1. half-Heusler TiPtGe [F-43m], +1.5% biaxial strain in the (110) plane: PBEsol atomic volume 17.6 Å3/atom
2. LT-ZrMo₂O₈, +2% uniaxial strain along [001]: PBEsol atomic volume 18.2 Å3/atom [expt.: unstrained ZrMo2O8 (Pmn21): volume = 17.87 Å³/atom (diffraction)]
3. Y₂RuP [Amm2, #38]: LDA atomic volume 19.7 Å3/atom
4. BaZnSn [C2/m, #12]: HISS atomic volume 29.0 Å3/atom [expt.: BaZnSn (P63/mmc): volume = 31.37 Å³/atom (diffraction)]